Computed values

zincblende SiGe in No. 216, (110) face, d_slab = 7.9 Å, hydrogen termination; PBE0@PBE; electron affinity 2.77 eV
anatase-type SnO2 in I41/amd, (110) surface, 4.3 Å film; DFT-PBE; theoretical band gap 1.40 eV [experiment: bulk SnO2 (rutile, P42/mnm): band gap = 3.5 eV]
W2TaMo in Ama2; DFT-PBEsol; volume 16.4 Å³/atom
NbSSe in No. 6, free-standing 2D crystal, 1 layer thick; DFT-r2SCAN; theoretical band gap 0.00 eV
PtBi2 in P31m, neutral Bi vacancy (site 3 of 3), 27-atom cell; DFT-PBEsol; density of states within about 0.4 eV of the Fermi level 0.450 states/eV per atom
PbFCl-type gadolinium oxybromide in No. 129, substitutional Se on the Br site, site fraction 1/8; DFT-PBE; lattice constant a 3.912 Å; lattice constant c 8.962 Å; mean distance from the doped site to its 18 nearest neighbours 3.779 Å; change in volume per atom -1.282 %
LiSbTe2 in No. 113, (100) face, slab thickness = 3.7 Å; rev-vdW-DF2 (remark: doubtful: it includes the strain energy of another functional's geometry); surface energy 0.46 J/m2
RuIr in R-3m, (11-20) surface, 8.1 Å film; PW91; theoretical band gap 0.00 eV
PtSn4 in C2/c; DFT-PBE; density of states within about 0.4 eV of the Fermi level 0.357 states/eV per atom
Sb4Se3Te3 in No. 12, (010) face, slab thickness = 4.1 Å; PET-OMAD-S+D3(BJ) (machine-learned potential); surface energy 0.51 J/m2
antimony telluride (Sb2Te3) in No. 166; PBE+D3(BJ); volume 31.4 Å³/atom [experiment: volume = 31.97 Å³/atom (302 K, diffraction)]
Li3Cl2Br in No. 139; PET-OMat-S (machine-learned potential); elastic constant C44 22.47 GPa; Poisson's ratio (Hill average) 0.238; longitudinal speed of sound in a polycrystal 4.520 km/s; transverse speed of sound in a polycrystal 2.649 km/s; elastic Debye temperature 331.2 K
β-GaAlO3, (100) face, slab thickness = 17.9 Å; DFT-PBE; electron affinity 3.97 eV
Zr2AlC MAX phase; DFT-r2SCAN; density of states within about 0.4 eV of the Fermi level 0.349 states/eV per atom
SnGe2C in No. 160, substitutional Ga on the Ge site (next to 3 Ge and 1 Sn), site fraction 1/14; DFT-PBE; density of states within about 0.4 eV of the Fermi level 0.108 states/eV per atom
TlSbPBr in No. 160, (11-20) face, slab thickness = 7.9 Å; DFT-PBEsol; surface energy 0.22 J/m2
Cu8O2SeS in No. 216; DFT-PBEsol; volume 16.2 Å³/atom
rutile TiO2 in P42/mnm, (110) surface, 6.4 Å film; DFT-PBEsol; ionization potential 7.37 eV [experiment: ionisation energy = 8.2 eV ((110) face)]
WReB in Fmmm, (110) surface, 6.1 Å film; DFT-PBE; work function 4.41 eV
rocksalt yttrium bismuthide, (110) face, slab thickness = 11.0 Å; DFT (LDA); density of states within about 0.2 eV of the Fermi level 0.340 states/eV per atom
Sn2GeSi3N8 in No. 6, neutral Si-on-Sn antisite defect (site 2 of 2), 28-atom simulation cell; DFT-PBEsol; mean outward shift of the defect site's first shell of neighbours -0.234 Å; largest shift of a host atom 0.367 Å
1T-HfS2 in P-3m1; rVV10; volume 22.7 Å³/atom
CdPbSeTe in No. 156; LAK; theoretical band gap 0.99 eV
TiGeCSi in No. 156, (11-20) face, slab thickness = 3.6 Å; DFT-PBE; ionization potential 3.46 eV